Calculated properties

When Sc5Ga2Ge2 in Cmce is calculated with r²SCAN, the unscreened Drude plasma energy is 2.20 eV, the smallest principal Drude plasma energy ħω_p is 2.07 eV, the lowest volume plasmon energy E<sub>p</sub> is 15.22 eV, the plasmonic figure of merit −ε′/ε″ at 633 nm is 0.02, the solar absorptance at zero transmittance is 47 % and the daylight transmission at 10 nm thickness is 35 %.
When Ag<sub>3</sub>Ba<sub>4</sub>Zn in Pmm2, no. 25 is calculated with r²SCAN, the unscreened Drude plasma energy is 3.05 eV, the smallest principal Drude plasma energy ħω_p is 2.16 eV, the lowest volume plasmon energy E<sub>p</sub> is 7.53 eV, the plasmonic figure of merit −ε′/ε″ at 633 nm is 0.88, the solar absorptance at zero transmittance is 39 % and the daylight transmission at 10 nm thickness is 50 %.
We ran r2SCAN+rVV10 on BrHg<sub>2</sub>In in Cmcm, no. 63 and found that its unscreened Drude plasma energy is 2.69 eV, its smallest principal Drude plasma energy ħω_p is 1.21 eV, its lowest volume plasmon energy E<sub>p</sub> is 0.91 eV, its transparency bandwidth above the plasmon resonance is 0.46 eV, its solar absorptance at zero transmittance is 56 % and its daylight transmission at 10 nm thickness is 15 %.
We ran r²SCAN on Al<sub>12</sub>Ca<sub>2</sub>Ir<sub>7</sub> in P-6, no. 174 and found that its unscreened Drude plasma energy is 3.08 eV, its smallest principal Drude plasma energy ħω_p is 1.91 eV, its lowest volume plasmon energy E<sub>p</sub> is 18.52 eV, its plasmonic figure of merit −ε′/ε″ at 633 nm is 0.02, its solar absorptance at zero transmittance is 45 % and its daylight transmission at 10 nm thickness is 31 %.
When FeMoRuZn in F-43m, no. 216 is calculated with r²SCAN, the unscreened Drude plasma energy is 2.38 eV, the lowest volume plasmon energy E<sub>p</sub> is 15.85 eV, the solar absorptance at zero transmittance is 38 %, the daylight transmission at 10 nm thickness is 13 % and the average interband contribution to Im(ε) in the 800–2500 nm range is 55.
When Sr3Au3Al2 in Cmcm is calculated with r²SCAN, the unscreened Drude plasma energy is 2.59 eV, the smallest principal Drude plasma energy ħω_p is 1.71 eV, the lowest volume plasmon energy E<sub>p</sub> is 8.65 eV, the plasmonic figure of merit −ε′/ε″ at 633 nm is 0.57, the solar absorptance at zero transmittance is 38 % and the daylight transmission at 10 nm thickness is 35 %.
We ran r²SCAN on Au<sub>2</sub>Ca<sub>8</sub>In in C2/m, no. 12 and found that its unscreened Drude plasma energy is 2.29 eV, its smallest principal Drude plasma energy ħω_p is 2.15 eV, its lowest volume plasmon energy E<sub>p</sub> is 10.24 eV, its plasmonic figure of merit −ε′/ε″ at 633 nm is 0.81, its solar absorptance at zero transmittance is 35 % and its daylight transmission at 10 nm thickness is 43 %.
When CuNi2Te3 in P21/m is calculated with r2SCAN+rVV10, the unscreened Drude plasma energy is 3.24 eV, the smallest principal Drude plasma energy ħω_p is 1.89 eV, the lowest volume plasmon energy E<sub>p</sub> is 17.18 eV, the plasmonic figure of merit −ε′/ε″ at 633 nm is 0.49, the solar absorptance at zero transmittance is 45 % and the daylight transmission at 10 nm thickness is 45 %.
When NiRuY<sub>3</sub> in Pmmn, no. 59 is calculated with r²SCAN, the unscreened Drude plasma energy is 2.73 eV, the smallest principal Drude plasma energy ħω_p is 2.45 eV, the lowest volume plasmon energy E<sub>p</sub> is 13.51 eV, the plasmonic figure of merit −ε′/ε″ at 633 nm is 0.06, the solar absorptance at zero transmittance is 43 % and the daylight transmission at 10 nm thickness is 22 %.
When Ni2AlSi in P63/mmc is calculated with r²SCAN, the unscreened Drude plasma energy is 5.86 eV, the smallest principal Drude plasma energy ħω_p is 4.70 eV, the lowest volume plasmon energy E<sub>p</sub> is 19.48 eV, the solar absorptance at zero transmittance is 44 %, the daylight transmission at 10 nm thickness is 26 % and the spectral width of the hyperbolic regime is 0.00 eV.
When BiMg<sub>3</sub>Y<sub>4</sub> in R-3m, no. 166 is calculated with r²SCAN, the unscreened Drude plasma energy is 3.19 eV, the smallest principal Drude plasma energy ħω_p is 2.94 eV, the lowest volume plasmon energy E<sub>p</sub> is 11.92 eV, the plasmonic figure of merit −ε′/ε″ at 633 nm is 0.34, the solar absorptance at zero transmittance is 42 % and the daylight transmission at 10 nm thickness is 29 %.
We ran r²SCAN on Pd<sub>2</sub>Pt<sub>9</sub>Sb in P4/mmm, no. 123 and found that its unscreened Drude plasma energy is 3.76 eV, its smallest principal Drude plasma energy ħω_p is 2.86 eV, its plasmonic figure of merit −ε′/ε″ at 633 nm is 0.65, its solar absorptance at zero transmittance is 28 %, its daylight transmission at 10 nm thickness is 19 % and its spectral width of the hyperbolic regime is 0.00 eV.
When Cu<sub>5</sub>Ni in Amm2, no. 38 is calculated with r²SCAN, the unscreened Drude plasma energy is 6.44 eV, the smallest principal Drude plasma energy ħω_p is 6.38 eV, the plasmonic figure of merit −ε′/ε″ at 633 nm is 0.74, the solar absorptance at zero transmittance is 28 %, the daylight transmission at 10 nm thickness is 27 % and the spectral width of the hyperbolic regime is 0.00 eV.
We ran r²SCAN on Ga<sub>3</sub>RhSr<sub>2</sub> in P6<sub>3</sub>/mmc, no. 194 and found that its unscreened Drude plasma energy is 3.87 eV, its smallest principal Drude plasma energy ħω_p is 3.09 eV, its lowest volume plasmon energy E<sub>p</sub> is 12.58 eV, its plasmonic figure of merit −ε′/ε″ at 633 nm is 0.05, its solar absorptance at zero transmittance is 44 % and its daylight transmission at 10 nm thickness is 28 %.
When Sc5Se5S2 in C2/m is calculated with r²SCAN, the unscreened Drude plasma energy is 1.90 eV, the smallest principal Drude plasma energy ħω_p is 0.95 eV, the lowest volume plasmon energy E<sub>p</sub> is 18.87 eV, the solar absorptance at zero transmittance is 72 %, the daylight transmission at 10 nm thickness is 68 % and the spectral width of the hyperbolic regime is 0.09 eV.
When CoIrSn<sub>4</sub> in P4/mmm, no. 123 is calculated with r²SCAN, the unscreened Drude plasma energy is 4.84 eV, the smallest principal Drude plasma energy ħω_p is 4.18 eV, the lowest volume plasmon energy E<sub>p</sub> is 15.76 eV, the solar absorptance at zero transmittance is 43 %, the daylight transmission at 10 nm thickness is 24 % and the spectral width of the hyperbolic regime is 0.00 eV.
We ran r²SCAN on Ir<sub>2</sub>O<sub>7</sub>Sr<sub>3</sub> in I4/mmm, no. 139 and found that its unscreened Drude plasma energy is 2.82 eV, its smallest principal Drude plasma energy ħω_p is 0.19 eV, its lowest volume plasmon energy E<sub>p</sub> is 1.48 eV, its transparency bandwidth above the plasmon resonance is 0.79 eV, its solar absorptance at zero transmittance is 70 % and its daylight transmission at 10 nm thickness is 87 %.
When YNi2Ga3 in P6/mmm is calculated with r²SCAN, the unscreened Drude plasma energy is 3.82 eV, the smallest principal Drude plasma energy ħω_p is 3.61 eV, the lowest volume plasmon energy E<sub>p</sub> is 14.77 eV, the plasmonic figure of merit −ε′/ε″ at 633 nm is 0.17, the solar absorptance at zero transmittance is 41 % and the daylight transmission at 10 nm thickness is 33 %.
When AlIn<sub>2</sub> in I4/mcm, no. 140 is calculated with r²SCAN, the unscreened Drude plasma energy is 8.93 eV, the smallest principal Drude plasma energy ħω_p is 8.79 eV, the lowest volume plasmon energy E<sub>p</sub> is 11.89 eV, the plasmonic figure of merit −ε′/ε″ at 633 nm is 2.2, the solar absorptance at zero transmittance is 11 % and the daylight transmission at 10 nm thickness is 12 %.
We ran r²SCAN on BaCu<sub>2</sub>Sb<sub>2</sub> in P4/nmm, no. 129 and found that its unscreened Drude plasma energy is 4.53 eV, its smallest principal Drude plasma energy ħω_p is 2.37 eV, its lowest volume plasmon energy E<sub>p</sub> is 12.37 eV, its solar absorptance at zero transmittance is 50 %, its daylight transmission at 10 nm thickness is 34 % and its spectral width of the hyperbolic regime is 0.24 eV.
When Sr2AgAu3Bi4 in P-4m2 is calculated with r2SCAN+rVV10, the unscreened Drude plasma energy is 3.85 eV, the smallest principal Drude plasma energy ħω_p is 2.45 eV, the lowest volume plasmon energy E<sub>p</sub> is 11.21 eV, the solar absorptance at zero transmittance is 48 %, the daylight transmission at 10 nm thickness is 25 % and the spectral width of the hyperbolic regime is 0.00 eV.
We ran r²SCAN on CaInMg<sub>2</sub> in Pmmn, no. 59 and found that its unscreened Drude plasma energy is 3.75 eV, its smallest principal Drude plasma energy ħω_p is 3.23 eV, its lowest volume plasmon energy E<sub>p</sub> is 10.84 eV, its plasmonic figure of merit −ε′/ε″ at 633 nm is 0.42, its solar absorptance at zero transmittance is 35 % and its daylight transmission at 10 nm thickness is 21 %.
We ran r²SCAN on Ba3Ir2Ga3 in Cmcm and found that its unscreened Drude plasma energy is 2.38 eV, its smallest principal Drude plasma energy ħω_p is 1.49 eV, its lowest volume plasmon energy E<sub>p</sub> is 10.84 eV, its plasmonic figure of merit −ε′/ε″ at 633 nm is 0.08, its solar absorptance at zero transmittance is 46 % and its daylight transmission at 10 nm thickness is 30 %.
We ran r²SCAN on Hf<sub>2</sub>N<sub>2</sub>Ti in Pnma, no. 62 and found that its unscreened Drude plasma energy is 3.00 eV, its smallest principal Drude plasma energy ħω_p is 2.30 eV, its lowest volume plasmon energy E<sub>p</sub> is 18.03 eV, its plasmonic figure of merit −ε′/ε″ at 633 nm is 0.17, its solar absorptance at zero transmittance is 45 % and its daylight transmission at 10 nm thickness is 29 %.
We ran r²SCAN on Y2ScS3 in P-3m1 and found that its unscreened Drude plasma energy is 6.23 eV, its smallest principal Drude plasma energy ħω_p is 6.14 eV, its lowest volume plasmon energy E<sub>p</sub> is 3.01 eV, its transparency bandwidth above the plasmon resonance is 0.00 eV, its plasmonic figure of merit −ε′/ε″ at 633 nm is 3.6 and its solar absorptance at zero transmittance is 23 %.
We ran r²SCAN on AuGe<sub>2</sub>SrZn in I-4m2, no. 119 and found that its unscreened Drude plasma energy is 4.92 eV, its smallest principal Drude plasma energy ħω_p is 4.52 eV, its lowest volume plasmon energy E<sub>p</sub> is 13.64 eV, its solar absorptance at zero transmittance is 47 %, its daylight transmission at 10 nm thickness is 29 % and its spectral width of the hyperbolic regime is 0.00 eV.
We ran r²SCAN on Be<sub>12</sub>W in I4/mmm, no. 139 and found that its unscreened Drude plasma energy is 4.16 eV, its smallest principal Drude plasma energy ħω_p is 3.68 eV, its lowest volume plasmon energy E<sub>p</sub> is 20.61 eV, its plasmonic figure of merit −ε′/ε″ at 633 nm is 0.40, its solar absorptance at zero transmittance is 43 % and its daylight transmission at 10 nm thickness is 37 %.
We ran r²SCAN on InIrZn in Pmmm, no. 47 and found that its unscreened Drude plasma energy is 6.85 eV, its smallest principal Drude plasma energy ħω_p is 5.60 eV, its lowest volume plasmon energy E<sub>p</sub> is 12.95 eV, its plasmonic figure of merit −ε′/ε″ at 633 nm is 0.75, its solar absorptance at zero transmittance is 38 % and its daylight transmission at 10 nm thickness is 63 %.
We ran r²SCAN on Au<sub>3</sub>InMg<sub>5</sub> in P6<sub>3</sub>/mcm, no. 193 and found that its unscreened Drude plasma energy is 5.86 eV, its smallest principal Drude plasma energy ħω_p is 5.70 eV, its lowest volume plasmon energy E<sub>p</sub> is 11.12 eV, its plasmonic figure of merit −ε′/ε″ at 633 nm is 1.6, its solar absorptance at zero transmittance is 18 % and its daylight transmission at 10 nm thickness is 24 %.
We ran r²SCAN on Ca<sub>3</sub>CuGa<sub>3</sub> in C2/m, no. 12 and found that its unscreened Drude plasma energy is 3.10 eV, its smallest principal Drude plasma energy ħω_p is 2.27 eV, its lowest volume plasmon energy E<sub>p</sub> is 12.35 eV, its plasmonic figure of merit −ε′/ε″ at 633 nm is 0.46, its solar absorptance at zero transmittance is 40 % and its daylight transmission at 10 nm thickness is 32 %.
We ran r2SCAN+rVV10 on platinum ditelluride in P6<sub>3</sub>mc, no. 186 and found that its unscreened Drude plasma energy is 2.32 eV, its lowest volume plasmon energy E<sub>p</sub> is 18.86 eV, its solar absorptance at zero transmittance is 46 %, its daylight transmission at 10 nm thickness is 21 %, its spectral width of the hyperbolic regime is 0.00 eV and its average interband contribution to Im(ε) in the 800–2500 nm range is 25. In experiments on PtTe2 (P-3m1), the plasma energy is 3.43 eV (in the basal plane, at 10 K, from infrared reflectivity, on a single crystal).
We ran r²SCAN on Rh3Ir in Cmmm and found that its unscreened Drude plasma energy is 9.61 eV, its smallest principal Drude plasma energy ħω_p is 9.53 eV, its lowest volume plasmon energy E<sub>p</sub> is 9.07 eV, its plasmonic figure of merit −ε′/ε″ at 633 nm is 0.96, its solar absorptance at zero transmittance is 17 % and its daylight transmission at 10 nm thickness is 9 %.